Simulation summary

The (311) surface of Mn3Pt [Pm-3m] (4.3 Å film) was studied in HSE06, where its calculated band gap equals 0.00 eV. Experiment gives bulk Mn3Pt (cubic L1_2, Pm-3m) a band gap of 0 eV (metallic, no gap).
V2WSi6 [C222] was studied in GGA-PBEsol, where its volume equals 12.8 Å³ per atom.
a CsTiSeS2(100) slab [P-1] (5.4 Å film) was studied in AM05, where its electron affinity equals 3.45 eV.
Neutral Ag on the Hf site (next to 9 Ag and 1 Pd) in Hf2PdAg3 [P4mm] (24-atom cell) was studied in GGA-PBEsol, where its density of states within about 0.4 eV of the Fermi level equals 0.419 states/eV per atom.
TaGe2 (tantalum digermanide) [P3212] was studied in AM05 (remark: doubtful: the average over energy may be far from the value at the Fermi level itself, and can even change the other way), where its density of states within about 0.4 eV of the Fermi level equals 0.321 states/eV per atom.
a Ba2CaAg2S4(010) slab [C2/m] (8.1 Å film) was studied in GGA-PBEsol, where its calculated smallest direct gap equals 1.040 eV.
Within HSE06, Bi incorporated on the Sc sublattice (next to 3 Ge, 10 Sc and 2 Te) in Sc10Ge3Te3 [P-62m] (1 in 20) is found to have a density of states within about 0.4 eV of the Fermi level of 0.589 states/eV per atom.
The (100) surface of BaCa4Te5 [C2/m] (13.1 Å film) was studied in HSE06, where its mean distance to the nearest neighbour equals 3.131 Å, its distance between the film's outermost nuclei equals 12.77 Å and its shortest distance between two atoms equals 3.055 Å.
Within HSE06, a neutral Si-on-C antisite in Zr4SiC2 [P21/m] (28-atom cell) is found to have a density of states within about 0.4 eV of the Fermi level of 0.362 states/eV per atom.
P incorporated on the Ge sublattice (site 6 of 7) in ordered Sn0.5Ge0.4375Si0.0625 [P1] (1 in 14) was studied in HSE06, where its density of states within about 0.4 eV of the Fermi level equals 0.108 states/eV per atom.
Ba3SiO5 [I4/mcm] was studied in HISS, where its calculated widest gap near the Fermi level equals 5.642 eV and its calculated gap between filled and empty levels equals 5.642 eV.
a La8AgCu2(110) slab [C2/m] (14.8 Å film) was studied in HSE06 (remark: doubtful: it includes the strain energy of another functional's geometry), where its surface energy equals 0.89 J/m².
A neutral Ge vacancy in SnGeO4 [C2/m] (36-atom cell) was studied in r2SCAN+rVV10, where its net spin moment of the cell equals 4 μB and its largest spin moment on one atom equals 0.807 μB.
Within MS1, S incorporated on the Cl sublattice (site 1 of 3) in CsAlCl4 (caesium tetrachloroaluminate) [Pnma] (1 in 32) (remark: doubtful: it includes the strain energy of another functional's geometry) is found to have a substitution energy of 2.72 eV.
TiMnO4 [P21/c] was studied in PBEsol+DMFT, where its largest lasting moment of a d shell in the paramagnet equals 2.928 μB and its largest instantaneous moment of a d shell equals 3.131 μB.
ordered BaMg0.25Zn0.75Ge [Imm2] was studied in SevenNet-0 (machine-learned potential), where its shear modulus (Hill average) equals 12.48 GPa, its Young's modulus (Hill average) equals 33.40 GPa, its highest zone-centre vibration of the computed cell equals 231.3 cm⁻¹, its energy of mixing from BaZnGe and BaMgGe in the P63/mmc structure equals 3.704 meV/atom, its Poisson's ratio (Hill average) equals 0.338 and its longitudinal speed of sound in a polycrystal equals 3.188 km/s.